Simulation summary

Task: estimate the r2SCAN result for AlGa<sub>3</sub>Se<sub>6</sub> (space group R3, rhombohedral).
Answer: formation enthalpy -0.6 eV per atom

Task: estimate the PBE result for AlGa<sub>5</sub>N<sub>6</sub> (space group P3m1, trigonal).
Answer: formation enthalpy -0.6 eV per atom

Task: estimate the SevenNet-0 (machine-learned potential) result for C<sub>2</sub>Ge<sub>2</sub>Si<sub>3</sub>Sn (space group P3m1, trigonal) (remark: doubtful: it includes the strain energy of another functional's geometry).
Answer: formation enthalpy 0.2 eV per atom

Task: estimate the PBE result for AlGaTa<sub>2</sub> (space group Cmmm, orthorhombic).
Answer: formation enthalpy -0.2 eV per atom

Q: What does PET-OMat-S (machine-learned potential) give for NiRu (space group P4/mmm, tetragonal)?
A: The formation enthalpy is 0.2 eV per atom.

Task: estimate the PBE result for TbMn9In2 (space group P63/mmc).
Answer: formation enthalpy 0.1 eV per atom

Task: estimate the PBEsol result for LiS<sub>4</sub>ScTa (space group P2/m, monoclinic).
Answer: formation enthalpy -1.4 eV per atom

Q: What does WC give for GeSiO4 (space group C2221) (remark: doubtful: it includes the strain energy of another functional's geometry)?
A: The formation enthalpy is -2.2 eV per atom.

Q: What does PET-OMAD-S (machine-learned potential) give for wurtzite aluminium arsenide (space group P6<sub>3</sub>mc, hexagonal)?
A: The formation enthalpy is -0.4 eV per atom.
When AlAs (F-43m) is measured, the formation enthalpy is -120 kJ/mol (298 K, thermochemical tables).

Task: estimate the r2SCAN result for CaO<sub>6</sub>PbSrTi (space group I-4, tetragonal).
Answer: formation enthalpy -2.6 eV per atom

Q: What does PET-MAD-S 1.6 (machine-learned potential) give for LiNaNb<sub>2</sub>Se<sub>6</sub> (space group R32, rhombohedral)?
A: The formation enthalpy is -0.8 eV per atom.

Task: estimate the PET-MAD-S 1.6 (machine-learned potential) result for C<sub>2</sub>SiV (space group P3m1, trigonal).
Answer: formation enthalpy -0.1 eV per atom

Task: estimate the LDA result for InGaSe2 (space group R3m).
Answer: formation enthalpy -0.5 eV per atom

Task: estimate the PBE result for C<sub>6</sub>Si<sub>5</sub>Ti (space group R3, rhombohedral).
Answer: formation enthalpy -0.2 eV per atom

Task: estimate the PBEsol result for AsIn<sub>4</sub>N<sub>2</sub>P (space group Pm, monoclinic).
Answer: formation enthalpy 0.1 eV per atom

Q: What does r²SCAN+rVV10 give for MnWC2 (space group Amm2) (remark: doubtful: it includes the strain energy of another functional's geometry)?
A: The formation enthalpy is 0.7 eV per atom.

Q: What does MACE-MPA-0 (machine-learned potential) give for GaInSeTe (space group Fmmm, orthorhombic)?
A: The formation enthalpy is -0.4 eV per atom.

Q: What does MACE-MPA-0 (machine-learned potential) give for BaCaNb2O6 (space group P4/mmm)?
A: The formation enthalpy is -2.9 eV per atom.

Task: estimate the PBEsol result for a sheet of MoReTe4.
Answer: formation enthalpy -0.1 eV per atom

Task: estimate the SevenNet-l3i5 (machine-learned potential) result for MgO<sub>2</sub>Sn (space group P4mm, tetragonal) (remark: doubtful: it includes the strain energy of another functional's geometry).
Answer: formation enthalpy -1.8 eV per atom

Task: estimate the SevenNet-l3i5 (machine-learned potential) result for GaIn<sub>3</sub>O<sub>6</sub> (space group R3, rhombohedral).
Answer: formation enthalpy -1.6 eV per atom

Task: estimate the LDA result for PbSnSSe (space group Amm2).
Answer: formation enthalpy -0.5 eV per atom

Task: estimate the PBE result for Co<sub>3</sub>PtSi<sub>4</sub> (space group R3, rhombohedral) (remark: doubtful: it includes the strain energy of another functional's geometry).
Answer: formation enthalpy -0.4 eV per atom

Q: What does MACE-MPA-0 (machine-learned potential) give for Sn5S3Se2 (space group Imm2)?
A: The formation enthalpy is -0.4 eV per atom.